Calculated properties

* B4N3P [Cm]: HSE06 (remark: doubtful: it includes the strain energy of another functional's geometry) ΔHf -0.66 eV atom⁻¹
* LaLuO3 [Pnma], +2% biaxial strain in the (001) plane: r²SCAN distance from lutetium to the furthest atom in its first coordination sphere 2.264 angstrom, εzz (z normal to the (001) plane) -1.712 %
* MoIr [P4/mmm, No. 123]: PET-OMAD-S (machine-learned potential) incompressibility 304 GPa
* LiLa2TaS4O2 [P1, No. 1]: PBEsol hole eff. mass (directional harmonic avg.) 0.739 mₑ, Hill-averaged shear modulus GH 25.97 GPa, Hill-averaged Young's modulus 68.81 GPa, VRH Poisson's ratio 0.325, aggregate compressional wave velocity VP 4.327 km/s
* Si2S3O [C2, No. 5]: PBEsol atomic volume 20.1 A^3/atom
* Si3C2Ge [I-4m2, No. 119], (100)-plane biaxial strain: +3%: r²SCAN c lattice constant 15.12 angstrom, density ρ 3.700 g/cc, mean nearest-neighbour distance 1.995 angstrom, min. Ge–1NN distance 2.317 angstrom, distance from germanium to the furthest atom in its first coordination sphere 2.377 angstrom, εzz (z normal to the (100) plane) -3.375 %
* NiAgIn4 [P4/mmm]: LDA electronic DOS in a window of about ±0.2 eV centered on the Fermi energy 0.349 states/eV per atom
* Pt2Si [I4/mmm], +2.4% biaxial strain in the (100) plane: r²SCAN c lattice constant 6.108 angstrom, density ρ 14.72 g/cc, mean nearest-neighbour distance 2.460 angstrom, min. Si–1NN distance 2.460 angstrom, distance from silicon to the furthest atom in its first coordination sphere 2.520 angstrom, εzz (z normal to the (100) plane) -2.908 % [experimental value: unstrained Pt2Si (I4/mmm): a = 3.933, c = 5.91 Å; unstrained Pt2Si (α, ZrH2 type, I4/mmm): density 15.196 g/cm³ (at 34 at.% Si, X-ray density)]
* MgZnO2 [P-3m1, No. 164], uniaxial ε_[0001] = +1%, ε⊥ = 0: rigid-ion Morse (force field) elastic strain energy 0.949 meV per atom, uniaxial stress (+ tensile, − compressive) 3.260 GPa
* CsAcO2 [P6_3/mmc, No. 194]: MVS calculated band gap 3.52 eV
* KSr2O6I [R-3]: HSE06 calculated band gap 4.69 eV
* Ti2S [P6_3/mmc, No. 194]: SCAN ΔHf -1.11 eV atom⁻¹
* Tl3BiSe4 [I4/mmm, No. 139]: HSEsol incompressibility 50 GPa
* monoclinic LaNbO4: r²SCAN static k value 23.7 [experimental value: static permittivity 19.3 (ceramic, at microwave frequency)]
* WAlSe3S [Amm2, No. 38]: PBEsol (remark: doubtful: the cell and its end members may not have kept one structure) alloy formation enthalpy from the Cmmm parent compounds WAlS4 and WAlSe4 -23.01 meV per atom
* TiRu2Ge [P4/mmm, No. 123]: GAM atomic volume 13.8 A^3/atom
* SnTe [R-3m, No. 166]: r²SCAN+rVV10 (remark: without LO-TO splitting) maximum zone-center phonon frequency (no LO-TO splitting) 170 cm-1
* CsMgZn3Bi3 [Pmm2]: r²SCAN density ρ 6.620 g/cc, mean nearest-neighbour distance 2.958 angstrom, cell length a 4.586 angstrom, cell parameter along the b axis 4.621 angstrom, c lattice constant 11.60 angstrom, average Bi-site bond length (first coordination sphere) 2.867 angstrom
* ScZr3Al2 [P-4m2, No. 115]: r²SCAN density ρ 4.807 g/cc, mean nearest-neighbour distance 2.884 angstrom, cell length a 4.093 angstrom, c lattice constant 7.685 angstrom, mean distance between the aluminum site and the 9 closest atoms 2.941 angstrom
* Be4SO7 [F-43m, No. 216]: r²SCAN atomic volume 7.8 A^3/atom
* Sc3Co2Ga [P4/mmm, No. 123]: HSE03 (remark: doubtful; without LO-TO splitting) maximum zone-center phonon frequency (no LO-TO splitting) 264 cm-1
* LaYGa2Al2 [P-3m1, No. 164]: PBEsol c33 71.97 GPa, c44 60.08 GPa, Drude plasma energy ħω_p averaged over directions 3.834 eV, bare in-plane plasma frequency ωp,ab 4.244 eV, intraband plasma energy for polarisation parallel to the c axis 2.844 eV, ρ × λ (directional average) 17.30 10⁻¹⁶ Ω m²
* TiPtSi [F-43m, No. 216]: PBEsol atomic volume 16.6 A^3/atom
* Ca2MgS3 [P-3m1, No. 164]: M06-2X calculated direct band gap 6.840 eV